First-principles data

Calculations on CoNi2Sn2S2 (C2/m) with r²SCAN yield a formation energy of -0.35 eV per atom.
With r²SCAN+rVV10, we obtain for the (112) surface of Ti2Pt2PbSn (P-4m2, No. 115) a surface energy of 1.91 J/m².
Calculations on Li3MnScTiO6 (C2) with r²SCAN+U (remark: the magnetic order is undecided) yield a magnetic moment of 0.00 μB per atom.
Calculations on Si3C2 (Pnna, No. 52) with r²SCAN yield a magnetic moment of 0.00 μB per atom.
With r²SCAN+rVV10, we obtain for Ag3Ge5P6 (I-43m, No. 217) a volume of 19.6 Å³ per atom. Experiment gives it a volume of 19.64 Å³/atom (diffraction).
With r²SCAN, we obtain for RbSc2Hf4B10O2 (P-6m2, No. 187) a volume of 10.9 Å³ per atom.
With r²SCAN, we obtain for the (001) surface of SrZr(PO4)2 (P-1, No. 2) a surface energy of 0.61 J/m².
With HSE06 with spin-orbit coupling where it matters, at 300 K, we obtain for Ga3PSe3 (C2221, No. 20) (carriers: holes) a density-of-states mass of the holes in HSE06 of 0.56 mₑ.
Calculations on HAsO3 (arsenenic acid) (C2/c, No. 15) with r²SCAN+D4 yield a shear modulus of 37 GPa and a Young's modulus of 95 GPa.
With r²SCAN+rVV10, we obtain for NaSr4GaAs2Te3 (Cccm, No. 66) a formation energy of -1.47 eV per atom.
With r²SCAN+rVV10, we obtain for the (110) surface of RhCuZn2Sb2 (I-42d, No. 122) a work function of 4.75 eV.
With a fit to the RPA's screening (on r²SCAN's bands), we obtain for rock-salt rubidium fluoride (Fm-3m, No. 225) an inverse range of the screening of 1.39 Å⁻¹.
With r²SCAN, we obtain for the (011) surface of LiCaLaWO6 (P21, No. 4) a surface energy of 0.83 J/m².
With r²SCAN, we obtain for ScHf9N12 (P2/m) a magnetic moment of 0.00 μB per atom.
Calculations on Y2Ir2Zn (Immm, No. 71) with revTPSS yield a magnetic moment of 0.00 μB per atom.
With r²SCAN+D4, we obtain for Ge16HF31 (P1) a formation energy of -2.11 eV per atom.
Calculations on Li15IrNb2O15 (C2/m) with r²SCAN yield a formation energy of -2.22 eV per atom.
Calculations on BaMg6Al6Ti2O20 (R-3, No. 148) with r²SCAN+U yield a shear modulus of 99 GPa and a Young's modulus of 249 GPa.
With HSE, we obtain for a neutral selenium-site vacancy in Sc2GaSiSe4 (P-3m1, No. 164) a change of the net moment by a vacancy of 0.00 μB.
Calculations on Ti12GeW2O32 (C2) with r²SCAN+rVV10 yield a shear modulus of 89 GPa and a Young's modulus of 232 GPa.
With r²SCAN+rVV10, we obtain for Li2Mg5BeIn2Te10 (P1, No. 1) a bulk modulus of 35 GPa.
Calculations on the (10-1) surface of Cs2NdScS4 (P2/c) with r²SCAN+rVV10 yield a surface energy of 0.43 J/m².
With r²SCAN, we obtain for Ta8Os3Ir5Be3Al3Sn5 (R3m) a formation energy of -0.43 eV per atom.
With r²SCAN+U ΔSCF, we obtain for CaAl2S4 (calcium thioaluminate) (Fddd, No. 70) a Stokes shift of Ce³⁺ of 0.09 eV.